Calculated properties

According to r2SCAN meta-GGA, GaBP2 [P3m1] has a V/N of 15.8 A^3/atom. At the r2SCAN+D3(BJ) level, rhombohedral Ga2MgTe4 [R-3m] shows a V/N of 30.7 A^3/atom. According to DFT (PBEsol), tetragonal GaNiMg4 [I422] has a V/N of 18.0 A^3/atom. According to r2SCAN meta-GGA, cubic RhTiAs [F-43m] has a V/N of 16.7 A^3/atom. Measurements on RhTiAs (Pnma) find a volume of 14.88 Å³/atom (diffraction). At the DFT (PBEsol) level, tetragonal Zn4PdIr2 [I4/mmm] shows a V/N of 14.8 A^3/atom. According to DFT (PBEsol), ZrWSn2S8 [C2/m] has a V/N of 22.7 A^3/atom. At the DFT-LDA level, rhombohedral Rb4SeTe [R-3m] (-1.2% (11-20) biaxial strain) shows a V/N of 42.7 A^3/atom. At the SevenNet-l3i5 (machine-learned potential) level, cubic Laves phase Cr2Nb shows a V/N of 14.0 A^3/atom. In experiments on it, the volume is 14.13 Å³/atom (diffraction).